Within a learned potential, on a structure that the potential relaxed and DFT didn't, Ni6Nb2O11 (Amm2) is found to have a V$_{MLIP}$ (MLIP-relaxed geometry, not DFT-relaxed) of 10.95 Å³/atom, a MLIP formation energy (MLIP-relaxed structure, no DFT relaxation) of -1.766 eV per atom and a MLIP energy above competing phases (MLIP-relaxed structure, no DFT relaxation) of 91 meV/atom. Within r²SCAN, silver hexachlororhenate (#225) is found to have an atomic volume of 23.4 Å³/atom. In the lab, Ag2ReCl6 (R-3) shows a volume of 23.19 Å³/atom (293 K, diffraction). Rh$_2$Se$_3$ (#60) (spin-unpolarized) was studied in r²SCAN+rVV10, where its E$_f$ equals -0.52 eV per atom. Within r²SCAN+U, TcCrSr$_2$O$_6$ (#12) is found to have an atomic volume of 11.8 Å³/atom.